Simulation summary

At the DFT-PBEsol level, the (11-20) InGaSb2 surface (P3m1, No. 156) (film thickness 4.5 Å) shows an electron affinity of 3.8 eV.
At the DFT-PBEsol level, the (010) YSc2In2N5 surface (Immm, No. 71) (film thickness 4.7 Å) shows an ionization potential of 4.0 eV.
According to PBE+D3(BJ), a two-dimensional (2D) nanosheet of HfTaSn2S8 (P2/m, No. 10) (2L) has a work function of 5.7 eV.
According to DFT-PBEsol, a Pb atom occupying a Sb lattice site in a sheet of InSbTe3 (doped with 25% lead) (remark: doubtful) has a density of states within about 0.4 eV of the Fermi level of 0.256 states/eV per atom.
According to MACE-MPA-0 (machine-learned potential), PbCrO4 (Cmmm) has a volume of 12 Å³ per atom. Experiment gives PbCrO4 (P21/c) a volume of 14.62 Å³/atom (diffraction).
At the PET-OMat-S (machine-learned potential) level, the (10-10) InGa5N6 surface (P31m, No. 157) (film thickness 4.9 Å) shows a surface energy of 1.6 J/m².
According to DFT-PBEsol, La2FeAlO6 (R-3, No. 148) has a largest spin moment on one atom of 3.771 μB.
At the PBE+D3(BJ) level, cubic perovskite strontium tin oxide shows a theoretical widest gap near the Fermi level of 1.038 eV and a theoretical gap between filled and empty levels of 1.038 eV. Experimentally, SrSnO3 (Pnma) has a band gap of 4.0 eV (approximate value).
At the MACE-MPA-0 (machine-learned potential) level, Sr4PtAu3As4 (P63/mmc) shows a volume of 25 Å³ per atom.
At the DFT-PBE level, the (11-20) surface of wurtzite InN (P63mc) (9.0 Å film) shows a mean distance to the nearest neighbour of 2.139 Å, a distance between the film's outermost nuclei of 7.248 Å and a shortest distance between two atoms of 2.083 Å.
According to DFT-r2SCAN, alpha-quartz germanium oxide has a formation energy of -1.8 eV per atom. When it is measured, the formation enthalpy is -550 kJ/mol (298 K, thermochemical tables).
At the DFT-r2SCAN level, In4Ga2P3As3 (Cm, No. 8) shows a mean electron effective mass of 0.05 electron masses.
According to DFT-r2SCAN, the (11-20) KSrCO3F surface (P-6m2, No. 187) (film thickness 10.5 Å) has a surface energy of 0.5 J/m².
According to DFT-r2SCAN, AlIn3P2As2 (P1, No. 1) has a formation energy of -0.4 eV per atom.
At the SCAN level, the (001) face of naquite (iron monosilicide) (film thickness 11.0 Å) (remark: doubtful) shows a work function of 4.6 eV.
According to DFT-PBEsol, the (110) surface of CoNiAl2 (P4/mmm) (4.0 Å film) has a density of states within about 0.2 eV of the Fermi level of 0.848 states/eV per atom.
According to DFT-PBE, a (111) slab of dilithium telluride (t ≈ 11 Å, outermost Li atoms replaced with In) has an electron affinity of 2.8 eV.
According to DFT-PBE, a Nb atom occupying a W lattice site in WReO6 (P4/mmm, No. 123) (sublattice concentration 1/4) has a density of states within about 0.4 eV of the Fermi level of 0.148 states/eV per atom.
According to DFT-PBEsol, the (11-20) CdHgSSe surface (P3m1, No. 156) (film thickness 4.3 Å) has an ionization potential of 5.8 eV.
According to MACE-MPA-0+D3(BJ) (machine-learned potential), Sn4S5Se3 (P3m1, No. 156) has a formation energy of -0.5 eV per atom.
At the PET-MAD-S 1.6+D3(BJ) (machine-learned potential) level, In5P2As3 (R3m) shows a formation energy of -0.4 eV per atom.
At the DFT-r2SCAN level, Cu3Al (P2_1/m, No. 11) shows a density of states within about 0.2 eV of the Fermi level of 0.257 states/eV per atom.
At the DFT (LDA) level, CoNiIn2 (P4/mmm, No. 123) shows a lattice constant a of 3.041 Å, a lattice constant c of 6.184 Å, a density of 10.09 g/cm³, a mean distance to the nearest neighbour of 2.645 Å and a shortest distance between two atoms of 2.642 Å.
At the r2SCAN+D3(BJ)-ATM level, a N atom occupying an O lattice site (site 3 of 6) in CuZnO2 (P3m1, No. 156) (sublattice concentration 1/18) shows a density of states within about 0.4 eV of the Fermi level of 0.723 states/eV per atom.
At the AM05 level, a neutral In monovacancy in a sheet of indium(II) telluride (simulation box of 36 atoms) (remark: doubtful) shows a net spin moment of the cell of 0.002 μB and a largest spin moment on one atom of 0.000 μB.
At the DFT-PBE level, the (10-10) LiZrTa surface (P6_3/mmc, No. 194) (film thickness 12.4 Å) shows a theoretical band gap of 0.0 eV.
At the DFT-PBE level, calcium wolframate (I4_1/a, No. 88) shows a theoretical band gap of 4.2 eV.
According to PET-OMAD-S (machine-learned potential), a neutral Ga monovacancy in GaAl3As4 (P1, No. 1) (32-atom host supercell, chemical potentials taken from the elemental phases) has a formation energy of 3.5 eV.
According to DFT-PBE, the (11-20) face of nickeline (nickel monoarsenide) (film thickness 9.1 Å) has a surface energy of 0.9 J/m².
At the PW91 level, In3Ga2Te3Se2 (C2/m, No. 12) (remark: doubtful: it includes the strain energy of another functional's geometry) shows a formation energy of -0.4 eV per atom.
According to DFT-r2SCAN, an In atom occupying a Si lattice site (next to 1 Hf, 2 Si, 4 Ti and 2 Zr) in HfZrTi2Si4 (P-1, No. 2) (sublattice concentration 1/16) has a density of states within about 0.4 eV of the Fermi level of 0.363 states/eV per atom.
According to DFT-PBE, Ni5AgIn6 (Pmmm, No. 47) has a formation energy of -0.1 eV per atom.